{"compound": "zinc-blende aluminum nitride", "experiment": "AlN (P63mc): volume 10.43 Å³/atom (diffraction)", "method": "DFT (LDA)", "volume [Å³ per atom]": 10}